Computed values

We ran the study of a defect in DD-RSH-CAM (with r²SCAN+rVV10's lattice and size correction) on boron replacing carbon in magnesite (MgCO3) (space group R-3c) and found that its defect's donor level by DD-RSH-CAM, below the conduction-band bottom is 8.80 eV, its defect's acceptor level by DD-RSH-CAM, above the valence-band top is 3.46 eV and its defect's deepest level by DD-RSH-CAM, from the nearer band edge is 3.46 eV. We ran RPBE on the (110) surface of W7Mo (space group Im-3m) and found that its adsorption energy of O by RPBE is -1.64 eV, its adsorption energy of C by RPBE is 0.95 eV and its adsorption energy of C less that of O by RPBE is 2.59 eV. We ran r²SCAN on TcNi2 (space group Immm) and found that its energy of formation is 0.02 eV/atom. We ran r²SCAN on As2 Ca2 Sr1 (space group P-3m1) and found that its shear modulus is 23 GPa and its Young's modulus is 58 GPa. We ran r²SCAN+rVV10 on a neutral missing silver atom in Ag1 Cs3 Se2 (space group R-3c) and found that its change of the net moment by a vacancy is 1 μB. We ran derived from HSE06, and from the study of self-trapping (r²SCAN+rVV10, with the carrier's self-interaction removed) on pyrochlore Ca2Ta2O7 and found that its calculated band gap less the depth of the self-trapped hole's level is 2.47 eV. We ran r²SCAN+rVV10 on H6 Na2 O6 Sn1 (space group R-3) and found that its energy of formation is -1.46 eV/atom. When Al2 Au2 Tb1 (space group P4/nmm) is calculated with r²SCAN, the bulk modulus is 114 GPa. When In5 Mo1 Ru6 (space group Cmmm) is calculated with r²SCAN, the volume is 16.1 Å³/atom. We ran r²SCAN+rVV10 on the (100) As2 Ca1 P1 surface (space group P-1) and found that its ionization energy is 3.71 eV. We ran r²SCAN on K1 Nd1 O3 Pd1 (space group C2/m) and found that its volume is 15.6 Å³/atom. In the lab, K1 Nd1 O3 Pd1 (C2/m) shows a volume of 15.45 Å³/atom (294 K, diffraction). We ran r²SCAN on the (130) Ca1 Cu1 In2 surface (space group Cmcm) and found that its surface energy is 0.78 J/m2. We ran HSE06 on Ga2 N4 Sr3 (space group Pnna) and found that its calculated least direct gap is 2.76 eV. We ran r²SCAN+rVV10 on Hf1 Mg1 Sc2 (space group P4/mmm) and found that its elongation of the equilibrium shape is 1, its flatness of the equilibrium shape is 1.2, its share of the equilibrium shape on its main form of face is 24.7 %, its mean surface energy of the equilibrium shape is 1.44 J/m², its formation energy of a 5 nm particle is 0.252 eV per atom and its sphericity of the equilibrium shape is 0.94. When the (112) Al2 Au1 Sc1 surface (space group Cmcm) is calculated with r²SCAN+rVV10, the surface energy is 1.52 J/m2. When Li on Zn's site in CdZn4Te4Se (space group Imm2) is calculated with a hydrogen-like model (on r²SCAN+rVV10's band mass) (remark: a hydrogen-like estimate), the defect's deepest level, from the nearer band edge is 0.04 eV and the defect's acceptor level, above the valence-band top is 0.04 eV. When Au1 Nb2 Ta1 (space group Cmmm) is calculated with r²SCAN, the volume is 17.7 Å³/atom. We ran r²SCAN on the (001) surface of Pd7In (space group I4/mmm) and found that its surface energy is 1.58 J/m2. When a neutral missing cadmium atom in Au1 Cd1 Cs1 S2 (space group Cmme) (Cd-rich growth conditions) is calculated with r²SCANh, the defect formation energy is 3.20 eV. We ran G₀W₀@r²SCAN on O7 Sc2 Ti2 (space group C2/m) and found that its calculated band gap by G0W0 is 5.99 eV. We ran r²SCAN+rVV10 on Ca1 Fe2 P2 (space group I4/mmm) and found that its energy of formation is -0.76 eV/atom. When a neutral missing nitrogen atom in Li2 N5 Ta3 (space group C2/m) is calculated with r²SCAN, the change of the net moment by a vacancy is 0.00 μB. When Na1 Pt4 S8 (space group R-3m) is calculated with r²SCAN, the energy of formation is -0.52 eV/atom. When Ga2 Sn1 Te1 (space group I-42d) is calculated with HSEsol, the energy of formation is -0.18 eV/atom.